{"formula": "Ca2NH", "sg": "P-3m1", "xc": "vdW-DF-C09", "calculated energy band gap [eV]": 1.73}
{"formula": "SnSiGeO₆", "sg": "P2", "xc": "LDA", "calculated energy band gap [eV]": 2.94}
{"formula": "Bi₂Te₂Se", "sg": "P2/m", "xc": "r²SCAN+D4", "calculated energy band gap [eV]": 0.54, "observed": "Bi2Te2Se (kawazulite, rhombohedral tetradymite-type, R-3m): band gap = 0.3 eV (single crystal, 295 K, infrared reflectance with Kramers-Kronig analysis)"}
{"formula": "InAgPdLi", "sg": "F4̄3m", "xc": "PBE", "calculated energy band gap [eV]": 0.00}
{"formula": "Pb₇La₃(100) surface", "sg": "Cmmm", "case": "4.8 Å thick layer", "xc": "PBE", "calculated energy band gap [eV]": 0.00}
{"formula": "V₈MoNbSi₆", "sg": "I4̄2m", "xc": "LDA", "calculated energy band gap [eV]": 0.00}
{"formula": "LuZrAu4", "sg": "C2/m", "case": "(100) surface, 4.4 Å film", "xc": "PBE", "calculated energy band gap [eV]": 0.00}
{"formula": "TiHf₃CN₃(110) surface", "sg": "P4mm", "case": "11.3 Å thick layer", "xc": "r²SCAN+rVV10", "calculated energy band gap [eV]": 0.00}
{"formula": "MnP-type PtGe", "sg": "Pnma", "case": "(001) surface, 6.1 Å film", "xc": "PBE", "calculated energy band gap [eV]": 0.00, "observed": "bulk PtGe (Pnma): band gap = 0 eV (a metal, no gap)"}
{"formula": "Sb₄SeTe₅", "sg": "C2/m", "case": "freestanding sheet, number of layers: 2", "xc": "HSEsol", "calculated energy band gap [eV]": 0.62}
{"formula": "Zr₃N₂(0001) surface", "sg": "R3̄c", "case": "10.5 Å thick layer", "xc": "PBE", "calculated energy band gap [eV]": 0.00}
{"formula": "SnLi₂N₂(101̄1) surface", "sg": "P3̄m1", "case": "5.0 Å thick layer", "xc": "HSE06@PBE", "calculated energy band gap [eV]": 2.12}
{"formula": "Al", "case": "(111) film, about 12 Å thick, with In for the outermost Al", "xc": "PBE", "calculated energy band gap [eV]": 0.00}
{"formula": "GeSi₅(010) surface", "sg": "Imm2", "case": "11.6 Å thick hydrogen-passivated film", "xc": "HSE06@PBE", "calculated energy band gap [eV]": 1.55}
{"formula": "MoSi₂C₃(010) surface", "sg": "Imm2", "case": "4.8 Å thick layer", "xc": "r2SCAN", "calculated energy band gap [eV]": 0.00}
{"formula": "GaN(101̄0) surface", "case": "11.2 Å thick layer", "xc": "PBE", "calculated energy band gap [eV]": 1.47, "observed": "bulk GaN (P63mc): band gap = 3.36 eV (300 K, direct)"}
{"formula": "GaInSb₂", "case": "(112̄0)-cut slab, t ≈ 9 Å, outermost Sb atoms replaced with P", "xc": "HSE06@PBE", "calculated energy band gap [eV]": 1.57}
{"formula": "GaIn₂Se₃", "sg": "P1", "xc": "HSE06@PBE", "calculated energy band gap [eV]": 1.21}
{"formula": "SnZrTiSiO₈", "sg": "P1̄", "xc": "optB88-vdW", "calculated energy band gap [eV]": 1.62}
{"formula": "CaMgSi", "sg": "Pnma", "case": "(010) surface, 6.6 Å film", "xc": "PBEsol", "remark": "doubtful: the gap is so narrow that the bands may be crossed or inverted", "calculated energy band gap [eV]": 0.07, "observed": "bulk CaMgSi (Pnma): band gap = 0.26 eV (photoemission)"}
{"formula": "TiZrSi₂(010) surface", "sg": "Pmn2₁", "case": "20.1 Å thick layer", "xc": "PBEsol", "calculated energy band gap [eV]": 0.00}
{"formula": "In₄Ni", "sg": "Ccce", "xc": "PBE", "calculated energy band gap [eV]": 0.00}
{"formula": "AlIn₂As₃(100) surface", "sg": "I4̄m2", "case": "4.2 Å thick layer", "xc": "HSEsol", "calculated energy band gap [eV]": 2.23}
{"formula": "SnPbS₂(010) surface", "sg": "Amm2", "case": "6.2 Å thick layer", "xc": "HSE06@PBE", "calculated energy band gap [eV]": 1.35, "observed": "bulk SnPbS2 (Pnma): optical gap = 1.05 eV"}
{"formula": "BiSbI₆", "sg": "R3", "xc": "PBE+D3(BJ)", "calculated energy band gap [eV]": 2.13}
{"formula": "PdNiBiSb", "sg": "P3m1", "case": "(11-20) surface, 4.1 Å film", "xc": "PBE", "calculated energy band gap [eV]": 0.00}
{"formula": "Al₂ScInO₆(010) surface", "sg": "P2₁/c", "case": "5.1 Å thick layer", "xc": "PBE0", "calculated energy band gap [eV]": 4.51}
{"formula": "ScInO₃(112̄0) surface", "sg": "P3m1", "case": "8.4 Å thick layer", "xc": "HSE06", "calculated energy band gap [eV]": 3.51}
{"formula": "InSc₂N₃(100) surface", "sg": "C2/m", "case": "6.8 Å thick layer", "xc": "PBE", "calculated energy band gap [eV]": 0.71}
{"formula": "CdHgSe2", "sg": "P3m1", "xc": "HSE06", "calculated energy band gap [eV]": 0.51}
{"formula": "AuKO₂", "sg": "P2₁/c", "xc": "HSE06", "calculated energy band gap [eV]": 2.50}
{"formula": "VBGe2", "sg": "P3m1", "case": "(11-20) surface, 5.4 Å film", "xc": "PBEsol", "calculated energy band gap [eV]": 0.00}